{"compound": "AgCdInS3", "space_group": "C2221", "system": "(310) surface", "method": "HSE06, as a correction to r²SCAN+rVV10", "ionisation energy by HSE06 [eV]": 6.43, "electron affinity by HSE06 at the most stable face [eV]": 4.73}
{"compound": "kesterite Cu2ZnSiS4", "method": "the study of doping limits (r²SCAN, against HSE06's band edges)", "p-type doping limit above the valence-band top [eV]": 0.32, "n-type doping limit below the conduction-band bottom [eV]": 1.58, "lower doping limit [eV]": 0.32}
{"compound": "Hg2MnBr6", "space_group": "P-31m", "method": "r²SCAN+rVV10", "bulk modulus [GPa]": 22}
{"compound": "rhombohedral CaZnTi2O6", "space_group": "R3", "method": "DFT-r2SCAN", "net magnetic moment [μB per atom]": 0.00}
{"compound": "monoclinic Ge2SiSe6", "space_group": "C2/c", "method": "DD-r²SCANH with spin-orbit coupling", "calculated band gap [eV]": 2.43}
{"compound": "monoclinic Zr5TiN6(1 3 1) surface", "space_group": "C2/m", "method": "PET-MAD, on structures that it relaxed and DFT didn't", "remark": "on (131), next to N and Zr", "barrier to splitting gaseous H2 by a learned potential, which relaxed the structures [eV]": 0.73, "transition-state energy for splitting H2 by a learned potential, which relaxed the structures [eV]": 0.73, "energy of H2's fragments side by side by a learned potential, which relaxed the structures [eV]": 0.58}
{"compound": "monoclinic ordered AgGaTe1.5Se0.5", "space_group": "C2", "method": "r²SCAN+rVV10", "net magnetic moment [μB per atom]": 0.00}
{"compound": "Mg2NbN3", "space_group": "Cmc21", "method": "DFT-r2SCAN", "formation energy [eV per atom]": -1.20}
{"compound": "Hg3ZnTe4", "space_group": "I-42m", "system": "(001) surface, another cut", "method": "r²SCAN+rVV10", "surface energy [J/m²]": 0.58}
{"compound": "monoclinic Tl2MoF5", "space_group": "C2/c", "method": "r²SCAN+U", "net magnetic moment [μB per atom]": 0.00}
{"compound": "cubic Hf6Co7Ga16", "space_group": "Fm-3m", "method": "DFT-r2SCAN", "largest atomic moment [μB]": 0.70, "magnetisation [T]": 0.12, "size of the spin polarisation at Fermi level [%]": 49}
{"compound": "Hf3ZrN2", "space_group": "C2/m", "method": "DFT-r2SCAN", "bulk modulus [GPa]": 179}
{"compound": "antiperovskite Ca3BiN(1 1 0) surface", "space_group": "Pm-3m", "method": "band alignment in G0W0 (on r²SCAN's bands)", "remark": "about 1.0 eV less on a face of like energy", "barrier for electrons from InP by G0W0 at the most stable face [eV]": 3.42}
{"compound": "orthorhombic HoNiGe3(1 1 1) surface", "space_group": "Cmmm", "system": "non-spin-polarized", "method": "DFT-r2SCAN", "work function [eV]": 4.04}
{"compound": "monoclinic Ga2GeI8(0 1 0) surface", "space_group": "C2/m", "method": "r²SCAN+rVV10", "surface energy [J/m²]": 0.10}
{"compound": "monoclinic GdMoO4Cl", "space_group": "C2/m", "method": "DFT-r2SCAN", "volume [Å³ per atom]": 17.8}
{"compound": "tetragonal ordered Sn0.5Ge0.5O2", "space_group": "I4_1md", "method": "DFT-HSE06", "volume [Å³ per atom]": 10.7}
{"compound": "trigonal Ca24Co5CrO36", "space_group": "P-3", "method": "r²SCAN+U", "density [g/cm³]": 3.92, "energy above competing phases [meV/atom]": 43}
{"compound": "hexagonal LaMg3Ag2", "space_group": "P6/mmm", "method": "r²SCAN+rVV10", "volume [Å³ per atom]": 22.8}
{"compound": "cubic Tb", "space_group": "Fm-3m", "system": "non-spin-polarized", "experiment": "Tb (hcp, P63/mmc): density = 8.27 g/cm³", "method": "DFT-r2SCAN", "density [g/cm³]": 8.27, "states at Fermi level [per eV per atom]": 1.256}
{"compound": "UAl3", "space_group": "Pm-3m", "method": "DFT-r2SCAN", "shear modulus [GPa]": 69, "Young's modulus [GPa]": 164}
{"compound": "rock-salt InAs", "space_group": "Fm-3m", "experiment": "InAs (F-43m): shear modulus = 29.5 GPa (isotropic average of measured elastic constants), Young's modulus = 76 GPa (polycrystal)", "method": "r²SCAN+rVV10", "shear modulus [GPa]": 34, "Young's modulus [GPa]": 89}
{"compound": "monoclinic Ba4Sn11NbO16", "space_group": "Pm", "method": "DFT-r2SCAN", "net magnetic moment [μB per atom]": 0.00}
{"compound": "orthorhombic HfTiSb(2 1 0) surface", "space_group": "Pnma", "method": "DFT-r2SCAN", "remark": "on (210), next to Hf and Ti", "energy of H2O's fragments side by side in r2SCAN [eV]": -3.48}
{"compound": "tetragonal Ta3B2(3 0 1) surface", "space_group": "P4/mbm", "method": "DFT-PBEsol", "surface energy [J/m²]": 3.68}
{"compound": "Sr3Ga2N4", "space_group": "Pnna", "method": "HSE06 with spin-orbit coupling", "excess of the least direct gap over the band gap by HSE06 with spin-orbit coupling [eV]": 0.00, "narrowing of HSE06's band gap by spin-orbit coupling [eV]": 0.00}
{"compound": "orthorhombic TiGe(2 1 0) surface", "space_group": "Pnma", "method": "RPBE", "adsorption energy of whole N2 in RPBE [eV]": -0.31}
{"compound": "ZrSi2-type HfGe2(0 2 1) surface", "method": "the study of adsorption in HSE06+D4 (starting from r²SCAN's structures)", "adsorption energy of H by HSE06+D4 [eV]": -0.21, "adsorption energy of S by HSE06+D4 [eV]": -2.13, "adsorption energy of H less that of S by HSE06+D4 [eV]": 1.91}
{"compound": "Ti5Rh", "space_group": "P4/mmm", "method": "DFT-r2SCAN", "net magnetic moment [μB per atom]": 0.00}
{"compound": "enargite-type Cu3PS4", "method": "DFT-r2SCAN", "electrons' distance to the next band at their edge [eV]": 0.13, "holes' least distance to the next band, among the states near their edge [eV]": 0.00, "hole mass in the lightest direction [mₑ]": 0.77, "hole mass in the heaviest direction [mₑ]": 1.39, "distance from the holes' edge to the other spin's [eV]": 0.00, "holes' distance to the next band at their edge [eV]": 0.43}
{"compound": "monoclinic ordered PdSn0.0625Si0.9375", "space_group": "Cm", "method": "DFT-r2SCAN", "net magnetic moment [μB per atom]": 0.00}
{"compound": "D03 Fe3Ga(2 1 1) surface", "space_group": "Fm-3m", "method": "DFT-r2SCAN", "work function [eV]": 4.25}